First-principles data

[PET-MAD-S 1.6 (machine-learned potential)] CaCu4Zn4 (space group I4/m): volume = 16.1 Å3/atom
[DFT-PBEsol] Hf2TiC2 (space group C2/m), (100) surface, 9.5 Å film: calculated VBM–CBM gap = 0.00 eV
[DFT (r2SCAN)] ZnCrZr2(110) surface (space group P4/mmm, No. 123), d_slab = 4.6 Å: net magnetization = 0.46 Bohr magnetons per atom
[DFT (r2SCAN)] Ba2ZnO3 (space group C2/c), Fe substituting for Zn, 1 in 4: substitutional energy = 0.73 eV
[DFT-PBEsol] Fe2HfGe (space group Fm-3m, No. 225): lattice constant a = 5.908 Å, theoretical density = 11.68 g/cm3, average nearest-neighbor distance = 2.558 Å, shortest nearest-neighbor distance = 2.558 Å
[hybrid DFT (HSE06)] beta′-molybdic anhydride (space group P21/c, No. 14): calculated maximum gap around the Fermi energy = 2.498 eV, calculated HOMO-LUMO gap = 2.498 eV [lab value: MoO3 (orthorhombic alpha-MoO3, Pnma): band gap = 3.2 eV]
[hybrid DFT (HSE06)] Al4Rh3Pt (space group Im-3m, No. 229) (remark: doubtful: it includes the strain energy of another functional's geometry): mixing energy relative to RhAl and PtAl in the Pm-3m structure = 28.29 meV per atom
[HISS] CuSr2LiO4 (space group P4/mmm, No. 123): calculated maximum gap around the Fermi energy = 2.501 eV, calculated HOMO-LUMO gap = 2.501 eV